DFT results

Within DFT-PBEsol, In5N2Sb3 (Imm2) (+1.6% strain along [010], no Poisson relaxation) is found to have a calculated band-gap energy of 0.0 eV.
A two-dimensional (2D) nanosheet of MoReS4 (in-plane strain: +4.5%, biaxial) was studied in r²SCAN+SOC, where its calculated band-gap energy equals 0.0 eV.
Within GW (G0W0 from r²SCAN), chalcopyrite CuGaS2 (-0.75% [100] uniaxial strain) is found to have a calculated band-gap energy of 1.7 eV. In experiments on unstrained CuGaS2 (chalcopyrite, I-42d), the band gap is 2.4 eV.
HfCoPdIn (P42/mmc) was studied in DFT-PBEsol, where its calculated band-gap energy equals 0.0 eV.
CO2 (P42/mnm) (2 GPa) was studied in DD-RSH-CAM, where its calculated band-gap energy equals 12.0 eV.
Within rSCAN, Ge4SiC (P3m1) (10 GPa) is found to have a calculated band-gap energy of 0.0 eV.
Lu4ZrAg5 (P4/mmm) (shear strain of +1.8% between the [001] and [110] directions) was studied in DFT-PBEsol, where its calculated band-gap energy equals 0.0 eV.
Within r²SCAN+D3(BJ), C12H4Br4O2 (P21/c) (at 4 GPa) is found to have a calculated band-gap energy of 0.8 eV.
Within DFT-HSE06, Ti3Nb3Pd2 (R32) is found to have a calculated band-gap energy of 0.0 eV.
orthorhombic KAlO2 (+1.6% biaxial strain parallel to (001)) was studied in r²SCAN+rVV10, where its calculated band-gap energy equals 4.8 eV.
MnPbSb2O8 (Cmmm) (lattice fixed to that of MnSnSb2O8) was studied in DFT-HSE06, where its calculated band-gap energy equals 0.0 eV.
Within optB88-vdW, Mg2Hg6S5Se3 (P3m1) is found to have a calculated band-gap energy of 0.0 eV.
4H-SnS2 (4 GPa) was studied in DD-RSH-CAM, where its calculated band-gap energy equals 1.9 eV. In experiments on SnS2 (4-layer polytype, P63mc) at ambient pressure, the band gap is 2.22 eV (optical absorption).
C6H4S4 (P21/c) (6 GPa) was studied in PBEsol+D3(BJ), where its calculated band-gap energy equals 0.7 eV.
Within DFT-PBEsol, InAl4NP4 (R3m) is found to have a calculated band-gap energy of 0.0 eV.
Within GW (G0W0 from HSE06), CoCl3 (P-31m) (remark: doubtful: differences from other cells or methods may come from unequal k-meshes, smearings or other settings) is found to have a calculated band-gap energy of 4.5 eV.
Within B3LYP, PbCdZnSe3 (P3m1) is found to have a calculated band-gap energy of 2.1 eV.
Within MN15, C12H14Cl4N4O2Pt (P-1) (4.5 GPa) is found to have a calculated band-gap energy of 4.6 eV.
Al7P2As2Sb3 (R3m) was studied in DFT-HSE06, where its calculated band-gap energy equals 1.1 eV.
CdClI (P21/m) (+1.2% uniaxial strain along [001]) was studied in HSE12, where its calculated band-gap energy equals 3.7 eV.
Within DFT-HSE06, KS (P-62m) is found to have a calculated band-gap energy of 2.6 eV.
Hf2FeIr (P4/mmm) was studied in MN15-L, where its calculated band-gap energy equals 0.0 eV.
SrLa2Se2F4 (I4/mmm) (lattice fixed to that of SrLa2S2F4) was studied in DFT-HSE06, where its calculated band-gap energy equals 2.1 eV.
α-quartz GeO2 was studied in DFT-HSE06, where its calculated band-gap energy equals 5.5 eV. In experiments on it, the band gap is 6.6 eV (hexagonal, quartz type).
Pd9CuSn2 (P4/mmm) (-2% [110] uniaxial strain) was studied in SOGGA, where its calculated band-gap energy equals 0.0 eV.
Within DFT-HSE06, SrBiO3 (P21/c) (-1.5% biaxial strain in the (010) plane) is found to have a calculated band-gap energy of 1.2 eV.
Rb4KNaAs2 (P-6m2) (lattice fixed to that of Rb4KNaSb2) was studied in DFT-r2SCAN (remark: doubtful: the gap is so narrow that the bands may be crossed or inverted), where its calculated band-gap energy equals 0.1 eV.
Within rev-vdW-DF2, C4Cl3CoO4Ge (R3) (at 1.5 GPa) is found to have a calculated band-gap energy of 2.9 eV.
Within DFT-HSE06, MgCdSe2 (Amm2) (+1% biaxial strain parallel to (100)) is found to have a calculated band-gap energy of 2.3 eV.
Li4UO5 (I4/m) (+1.5% biaxial strain parallel to (001)) was studied in DD-r²SCANH, where its calculated band-gap energy equals 5.0 eV.
Within DFT-r2SCAN, TlPbBr3 (Pnma) is found to have a calculated band-gap energy of 2.9 eV.
Within HSE06+D3(BJ), C30H16N9 (P-1) is found to have a calculated band-gap energy of 0.5 eV.